Formula & Space group & Case & Functional & Remark & Result & experimental value \\
\hline
MoRu$_2$Al & Fm$\bar{3}$m, cubic & - & PET-OMat-S (machine-learned potential) & - & Voigt–Reuss–Hill shear modulus 72.49 GPa; isotropic Young's modulus in the Voigt–Reuss–Hill (VRH) scheme 197.3 GPa; elastic tensor component C$_{11}$ 297.7 GPa; elastic tensor component C$_{12}$ 206.8 GPa; elastic tensor component C$_{44}$ 99.09 GPa; polycrystalline Poisson's ratio ν (Hill average) 0.361 & - \\
SrGa$_2$ & P6/mmm, hexagonal & [1$\bar{1}$00] axis strained uniaxially by -4.5% & r2SCAN & doubtful & strain energy 22.93 meV/atom & - \\
antifluorite Mg2Sn & Fm-3m & +3% shear strain between [001] and [110] & optB88-vdW & - & average DOS within approximately ±0.2 eV of the Fermi level 0.083 states/eV per atom; shear stress τ 0.966 GPa & - \\
BaSrFeBiO6 & F-43m & at 4 GPa & r2SCAN & not the ground state & net magnetization 0.30 μB per atom & - \\
VAlO$_3$ & R$\bar{3}$, rhombohedral & - & r2SCAN & - & net magnetization 0.40 μB per atom & - \\
ScTe & P6$_3$/mmc, hexagonal & [11$\bar{2}$0] axis strained uniaxially by +1.5% & r2SCAN & - & c 13.69 Å; theoretical density 5.590 g cm⁻³; mean nearest-neighbour (NN) spacing 2.921 Å; shortest center-to-vertex distance in the Sc coordination polyhedron 2.900 Å; distance from scandium to the furthest atom in its first coordination sphere 2.998 Å; ⟨ε$_⊥$⟩ -0.484 % & unstrained ScTe (P63/mmc): a = 4.097, c = 13.602 Å (293 K, diffraction); unstrained ScTe (hexagonal, P63/mmc): density = 5.65 g/cm³ (298 K) \\
Ni$_4$AgCuBi$_2$ & Pm, monoclinic & - & PET-OMat-S (machine-learned potential) & doubtful: it relaxed to a cell whose proportions differ from the given one's by over 8%; without LO-TO splitting & highest optical phonon frequency at Γ 243 cm^-1 & - \\
La$_2$Nb$_2$O$_9$ & C2/m, monoclinic & - & PBEsol & - & E$_{form}$ -2.80 eV/atom & - \\
MgCdWGeO$_6$ & R3, rhombohedral & - & r2SCAN & - & average electron effective mass 1.20 m_0 & - \\
B2 LuAu & Pm-3m & +3% biaxial strain in the (001) plane & WC & doubtful: the k-mesh, or the interpolation on it, may be too coarse & average DOS within approximately ±0.2 eV of the Fermi level 0.498 states/eV per atom & - \\
ordered Sn$_{0.75}$Si$_{0.25}$C & P$\bar{4}$3m, cubic & - & r2SCAN & doubtful: it includes the strain energy of another functional's geometry & E$_{form}$ 0.50 eV/atom & - \\
C14 ScFe$_2$ & - & - & LDA & - & average DOS within approximately ±0.4 eV of the Fermi level 1.145 states/eV per atom; spin polarisation in the vicinity of the Fermi level -5.22 %; max. atomic spin moment m$_s$ 1.224 μB & - \\
ordered Mg$_{0.5}$Zn$_{0.5}$Se & P3m1, trigonal & [1$\bar{1}$00] axis strained uniaxially by -1% & MACE-MPA-0 (machine-learned potential) & - & strain energy 0.447 meV/atom; uniaxial stress σ (positive in tension) -0.558 GPa & - \\
Mg$_2$ZnO$_3$ & P$\bar{3}$m1, trigonal & ε$_{biax}$ = -2% in the (0001) plane & HSE06@PBE & - & calculated min. direct gap 5.551 eV & - \\
CrTa & Cmmm, orthorhombic & - & PBE & - & E$_{form}$ 0.15 eV/atom & - \\
Ga3PAs2 & I-4m2 & - & PBE & - & V/N 22.8 Å^3/atom & - \\
ordered BaZr$_{0.5}$Ti$_{0.5}$O$_3$ & P4/mmm, tetragonal & ε$_{biax}$ = +0.5% in the (100) plane & PBEsol & - & strain energy 0.645 meV/atom; average in-plane normal stress (+ tensile, − compressive) 1.736 GPa & - \\
Sr2TiMnO6 & P4/mmm & -0.8% biaxial strain in the (001) plane & PBE & not the ground state & V/N 11.6 Å^3/atom & - \\
ordered HfGe$_{0.5}$Si$_{0.5}$O$_4$ & I$\bar{4}$, tetragonal & - & MACE-MPA-0 (machine-learned potential) & - & incompressibility 223 GPa & - \\
MnS$_2$ & Pnnm, orthorhombic & ε$_{biax}$ = +4.5% in the (001) plane & PBE & - & V/N 15.2 Å^3/atom & unstrained MnS2 (Pa-3): volume = 18.76 Å³/atom (diffraction) \\
ordered NiGe$_{0.25}$Si$_{0.75}$ & R3, rhombohedral & ε$_{biax}$ = -1.5% in the (10$\bar{1}$0) plane & LDA & - & average DOS within approximately ±0.2 eV of the Fermi level 0.351 states/eV per atom & - \\
ordered SnGe$_{0.5}$Si$_{1.5}$Sb$_4$ & Pm, monoclinic & - & PBEsol & - & average DOS within approximately ±0.4 eV of the Fermi level 0.309 states/eV per atom & - \\
Nb3W3C2N4 & Cm & +1.5% biaxial strain in the (001) plane & r²SCAN+rVV10 & - & average DOS within approximately ±0.4 eV of the Fermi level 0.155 states/eV per atom & - \\
O$_{6}$RuSnSr$_{2}$ & #12 & +1% biaxial strain parallel to (100) & PBE & - & distance from oxygen to the furthest atom in its first coordination sphere 2.115 Å; lattice strain Δd/d$_0$ of the (100) planes -0.721 % & - \\